Al$_{2}$B$_{4}$N$_{5}$P (P3m1), under 6 GPa by r²SCAN+D3(BJ) => mean atomic volume 10.4 Å³ per atom
Ba2LaTaO6 (R-3), -2.25% uniaxial strain along [0001], other dimensions held by PET-OMAD-S (machine-learned potential) => strain energy E$_{s}$ 4.315 meV atom⁻¹, tension-positive uniaxial stress -3.983 GPa
platinum diselenide (P6$_{3}$/mmc) by vdW-DF-cx => formation enthalpy 0.06 eV per atom
TiPtS$_{4}$ (P$\bar{3}$m1) by LDA+SOC => DOS within ~0.2 eV of E$_{F}$ 0.232 states/eV per atom
Sn2S3Se (Imm2), +2.4% uniaxial strain along [100] by PET-OMAD-S (machine-learned potential) => strain energy E$_{s}$ 2.700 meV atom⁻¹, tension-positive uniaxial stress 1.494 GPa
HfSiO4 (P2) by PBEsol0 => computed smallest valence-to-conduction band gap at the same k-point 7.127 eV
Mg$_{3}$SeTe$_{2}$ (Imm2) by PBEsol => ρ 3.659 g/cm^3, average nearest-neighbour interatomic distance 2.648 Å, unit-cell edge length a 4.435 Å, lattice parameter b 13.32 Å, unit cell dimension c 6.253 Å, mean distance between the magnesium site and the 4 closest atoms 2.718 Å
Mn$_{3}$CuAu$_{2}$Sn$_{2}$ (Amm2), under uniaxial strain of +1% in the [100] direction by PBE => DOS within ~0.2 eV of E$_{F}$ 0.768 states/eV per atom, spin polarization around the Fermi energy -42.57 %, maximum site-projected spin moment 3.407 μB, strain energy E$_{s}$ 0.388 meV atom⁻¹, tension-positive uniaxial stress 0.679 GPa
TaNb$_{2}$WO$_{8}$ (Cmm2) by PET-OMAD-S (machine-learned potential) => lowest Γ-point phonon frequency excluding acoustic modes (imaginary reported as negative) 98.66 cm-1
CdHfO3 (R32) by PBEsol => formation enthalpy -2.57 eV per atom
TaCuS$_{2}$ (P6$_{3}$mc), (0001)-plane biaxial strain: +3%, cell clamped out of plane by r2SCAN (remark: doubtful) => DOS within ~0.2 eV of E$_{F}$ 0.028 states/eV per atom
IrRhAl (P3m1) by MACE-MPA-0 (machine-learned potential) => C$_{44}$ 81.36 GPa, ν (Hill average) 0.309, longitudinal sound velocity v$_{l}$ (polycrystalline) 5.271 km s⁻¹, transverse wave speed c$_{T}$ in a polycrystalline solid 2.768 km s⁻¹, Debye temperature (elastic) 381.5 K
Cu2PbSiO6 (R3) by PBEsol => net spin moment 0.20 μB/atom
α-quartz silicon dioxide, (0001) in-plane biaxial strain of -3% by non-SCC DFTB (tight binding) => strain energy E$_{s}$ 5.602 meV atom⁻¹, ⟨σ$_{∥}$⟩ (tension positive) -2.608 GPa
TaNbMoSi6 (P2221), ordered P2221 structure with 100% unlike-atom pairs by PBEsol => mean atomic volume 14.0 Å³ per atom
TaNbP$_{2}$ (Pmm2), under uniaxial strain of -1% in the [010] direction by MACE-MPA-0 (machine-learned potential) => mean atomic volume 15.4 Å³ per atom
CuBr-IV (P4/nmm), +2.25% biaxial strain in the (001) plane by PBE+D3(BJ) (remark: doubtful: the cell may not be fully relaxed; without LO-TO splitting) => highest optical phonon frequency at Γ 167 cm-1; vs measured: unstrained CuBr (F-43m): highest zone-centre phonon 138 cm⁻¹ (single crystal, 80 K, Raman)
TaNbV$_{4}$ (F$\bar{4}$3m) by PBEsol => DOS within ~0.2 eV of E$_{F}$ 1.508 states/eV per atom
LN (Pna2$_{1}$), (001)-plane biaxial strain: +2.4%, cell clamped out of plane by PBEsol => average nearest-neighbour interatomic distance 1.924 Å, minimum first-shell coordination distance d$_{min}$ of Li 2.017 Å, longest Li–X distance (X = first-shell neighbor) 2.705 Å
fluorite-type scandium dihydride (Fm$\bar{3}$m) by PET-OMAD-S (machine-learned potential) => mean atomic volume 8.8 Å³ per atom; vs measured: volume 9.12 Å³/atom (diffraction)
zinc blende indium(III) antimonide by LDA => mean atomic volume 33.7 Å³ per atom; vs measured: volume 34.12 Å³/atom (diffraction)
FePbGeTaO6 (F-43m) by PBE => formation enthalpy -1.54 eV per atom
GaAl5As6 (P3m1), on the lattice of GaAl5P6 by PBEsol => computed smallest valence-to-conduction band gap at the same k-point 1.830 eV
LiMgAs (F$\bar{4}$3m), under uniaxial strain of +0.75% in the [001] direction by PBE => strain energy E$_{s}$ 0.256 meV atom⁻¹, tension-positive uniaxial stress 0.628 GPa
SnBiSbTe$_{4}$, two-dimensional crystal, in-plane ε$_{xx}$ = ε$_{yy}$ = -1.5% by GLLB-SC => hole effective mass (harmonic mean over directions) 0.210 m0
tetragonal rutile stannic oxide by PBE => C$_{33}$ 377.5 GPa, C$_{44}$ 84.84 GPa, ν (Hill average) 0.290, longitudinal sound velocity v$_{l}$ (polycrystalline) 6.564 km s⁻¹, transverse wave speed c$_{T}$ in a polycrystalline solid 3.568 km s⁻¹, Debye temperature (elastic) 509.4 K; vs measured: C33 449.6 GPa (single crystal), C44 103.7 GPa (single crystal), Poisson's ratio 0.29 (298 K), longitudinal speed of sound 7.02 km/s (rutile), transverse speed of sound 3.75 km/s (rutile, polycrystal), Debye temperature 554.8 K (rutile, 298 K, from elastic constants, Hill average of measured single-crystal constants)
RuPtInSb (Cm), -1.2% biaxial strain in the (001) plane by r2SCAN => unit-cell edge length a 12.80 Å, lattice parameter b 4.227 Å, unit cell dimension c 5.653 Å, ρ 11.62 g/cm^3, average nearest-neighbour interatomic distance 2.671 Å, minimum first-shell coordination distance d$_{min}$ of In 2.651 Å
Sn$_{3}$S$_{4}$Se$_{2}$, two-dimensional crystal by PBEsol => formation enthalpy -0.39 eV per atom
Ba2PbBi2 (Cmc21) by PBEsol => mean atomic volume 40.0 Å³ per atom
nickel(II) selenide (P4$_{2}$/mmc) by r2SCAN => compression modulus 94 GPa
TaNbMo$_{2}$As$_{4}$ (Pm), (001) in-plane biaxial strain of -2.4% by PBE => mean atomic volume 16.8 Å³ per atom
Ni4GeSi3 (R3) by PET-OMat-S (machine-learned potential) => mean atomic volume 11.9 Å³ per atom